Computed values

compound & space group & system & theory & computed smallest direct gap [eV] & lab value \\
\hline
tetragonal TiO2 & P42/nmc & - & PBE & 2.524 & TiO2 (anatase, I41/amd): smallest direct gap = 3.98 eV (experiment quoted from earlier work) \\
In2TeSe & - & sheet, +2% uniaxial strain in its plane, at right angles to a shortest lattice vector, other dimensions held & HSE06 & 1.853 & - \\
CuPt-ordered InAlP2 & R3m & -4.5% biaxial strain in the (0001) plane & GW (G0W0@PBEsol) & 1.901 & In0.5Al0.5P (zincblende random alloy, F-43m): smallest direct gap = 2.6 eV (film, low-temperature optical absorption) \\
tetragonal SiWO5 & I4mm & at 20 GPa & r2SCAN & 2.430 & - \\
tetragonal CaLa2Se4 & I-42d & - & PBEsol & 1.722 & - \\
Cs3BrI2 & P4/mmm & - & GW (G0W0@PBEsol) & 5.967 & - \\
cubic Cs2LiScCl6 & Fm-3m & at 4 GPa & PBE0 & 6.179 & - \\
monoclinic Sc5AlIn2N8 & P2 & -1.5% biaxial strain in the (001) plane & PBEsol & 1.228 & - \\